Simulation summary

compound, space group, system, theory, remark, net magnetic moment μ [μ_B/atom], measured
BaCoMn6O12, "R-3, No. 148", -, DFT (r2SCAN), -, 1.2, -
FePd, "Pm-3m, No. 221", using the CoFe cell parameters, DFT-PBE, -, 1.6, "unstrained Fe0.5Pd0.5 (alloy, Fm-3m): saturation moment per atom = 1.604 μB"
FFeO, "Pmn2_1, No. 31", "biaxial ε_∥ = -2.4%, (001) plane", DFT (r2SCAN), -, 0.0, -
FeLaO3, "Pm-3m, No. 221", using the LaAlO3 cell parameters, AM05, -, 0.5, "unstrained FeLaO3 (orthorhombic perovskite, Pnma): saturation moment per atom = 0.0088 μB (single crystal, in a saturating field, weak ferromagnetic moment of canted antiferromagnet, bulk)"
Al9GeV3, "P6_3/mmc, No. 194", -, DFT-PBE, -, 0.0, -
CoIr, "R-3m, No. 166", "(0001)-plane biaxial strain: +1%, cell clamped out of plane", DFT-PBEsol, -, 0.0, -
Co2CuNi, "R3m, No. 160", "biaxial ε_∥ = +2.4%, (10-10) plane", DFT (r2SCAN), -, 1.1, -
Te3V2, "R-3, No. 148", -, hybrid DFT (HSE06), -, 0.8, -
CoPd3, "P4/mmm, No. 123", pressurized to 8 GPa, DFT (r2SCAN), -, 0.7, "CoPd3 (phase not stated) at ambient pressure: saturation moment per atom = 0.85 μB (extrapolated to 0 K and infinite field, magnetic induction)"
HfNb2O8Ti, "Cmm2, No. 35", +1.5% [001] uniaxial strain, DFT-PBEsol, -, 0.2, -
Ni3Pt, "C2/m, No. 12", +1% [001] uniaxial strain, DFT-PBE, -, 0.6, unstrained Ni0.75Pt0.25 (alloy): saturation moment per atom = 0.44 μB
rutile FeF2, P42/mnm, -, DFT (r2SCAN), not the ground state, 1.3, "FeF2 (amorphous): saturation moment per atom = 1.3 μB (film, approximate; saturated at high field, below 21 K, magnetization)"
Fe3Lu2Ru3Si4, "P2/m, No. 10", using the La2Ru3Fe3Si4 cell parameters, DFT-PBEsol, -, 0.4, -
Cr2AlNbSe6, R3, -, DFT-PBE, -, 0.4, -
TiVTe4, -, sheet, DFT-PBE, -, 0.2, -
B2CoMn, "Pmn2_1, No. 31", +0.5% [100] uniaxial strain, DFT (LDA), -, 0.5, "unstrained Co0.5Mn0.5B (alloy, Pnma): saturation moment per atom = 0.4245 μB (VSM)"